Formula  Symmetry  Case  Theory  Remark  Result  experiment
TlBiS2  R-3m, rhombohedral  -  HSE06 hybrid DFT  -  computed electronic band gap 0.98 eV  band gap 0.4 eV
CaAu3Ga3  P21/m, monoclinic  He interstitial defect (He_{i})  r2SCAN meta-GGA  -  interstitial helium binding energy -1.36 eV; volume occupied by a single inserted He atom 12.8 Å^3; total magnetic moment of the cell with one extra He atom relative to the pristine cell 0.00 Bohr magnetons  -
Ca2Pd3Sb4  I4/mmm, tetragonal  -  r2SCAN meta-GGA  -  G 20 GPa; E 53 GPa  -
Sc4CoAs  P4/mcc, tetragonal  -  r2SCAN meta-GGA  -  ρ 4.32 g cm⁻³; decomposition energy (negative if stable) 105 meV atom⁻¹; cohesive energy 4.50 eV/atom; DOS at the Fermi level 0.63 per eV per atom  -
Mg2ZnSeS2(110) surface  Cmc21, orthorhombic  -  band alignment (HSE06, as a correction to r2SCAN+rVV10)  -  CBM energy above the H⁺/H₂ level at pH 7 (HSE06) 0.88 eV; HSE06 driving force for water oxidation at pH 7 1.76 eV; lower of the HER and OER driving forces at pH 7 for the most stable facet (HSE06) 0.88 eV  -
NiSiO3  C2/c  (110) surface  r2SCAN+U  -  E_ad of CO on a metal(loid) cation -0.63 eV  -
ZnAl2O4 spinel  Fd-3m, cubic  -  DD-RSH-CAM with spin-orbit coupling  -  computed electronic band gap 7.92 eV  -
BiZrO4  P-1, triclinic  start: r²SCAN  GW (G₀W₀@r2SCAN)  -  computed electronic band gap 2.49 eV  -
beta-NaFeO2-type MgSiN2  -  -  HSE06 hybrid DFT  -  computed electronic band gap 5.56 eV  band gap 5.6 eV (wurtzite-type superstructure, orthorhombic, powder, X-ray absorption and emission spectroscopy)
AgSn2As3(010) surface  Cc, monoclinic  -  RPBE  relaxed again to a volume 9% larger than its try's  RPBE adsorption energy of O 1.139 eV; adsorption energy of OOH calculated with the RPBE functional 3.46 eV; ΔE_O* − ΔE_OOH* from RPBE -2.32 eV  -
MnNi3Ga  C2/c, monoclinic  -  r2SCAN meta-GGA  -  rms Fermi velocity 3.35 10⁵ m/s; a-axis plasma energy ħω_p 4.28 eV; plasma frequency along the b axis 1.99 eV; ω_p (E ∥ c) 4.31 eV  -
SbAsTeSe2  R3m, rhombohedral  -  r2SCAN+D4  -  G 22 GPa; E 54 GPa  -
Hf5MnRu4  P4/mmm, tetragonal  -  r2SCAN meta-GGA  -  computed electronic band gap 0.00 eV  -
Sc2SbTe  R-3m  -  r2SCAN meta-GGA  -  cell volume per atom 25.6 Å³ per atom  -
MnAl7Ru8O32  P-1, triclinic  -  r2SCAN meta-GGA  -  B_0 237 GPa  -
Sc10In3Te3(0001) surface  P-62m, hexagonal  -  r2SCAN meta-GGA  on the Sc side of (0001), next to Sc  energy of dissociatively adsorbed H2O with adjacent fragments, using the r²SCAN functional -2.92 eV  -